[r2SCAN+U] BaV13O18 (space group P1): average volume per atom = 10.8 Å³/atom; vs observed: BaV13O18 (R-3): volume 10.09 Å³/atom (diffraction)
[DFT-r2SCAN] pyrochlore Bi2Sn2O7: average volume per atom = 13.7 Å³/atom
[DFT-r2SCAN] MgPd5Si (space group P4/mmm): average volume per atom = 15.3 Å³/atom
[DFT-r2SCAN] Ni4FeS4 (space group I-42m): average volume per atom = 14.9 Å³/atom
[DFT-r2SCAN] TlMo6Se8 (space group R-3): average volume per atom = 22.2 Å³/atom
[DFT-r2SCAN] SrSn2O3 (space group Pnma): average volume per atom = 18.7 Å³/atom
[DFT-r2SCAN] tetragonal W5Si3: average volume per atom = 14.3 Å³/atom
[r2SCAN+U+rVV10] RbKMnCl4 (space group P21/m): average volume per atom = 30.0 Å³/atom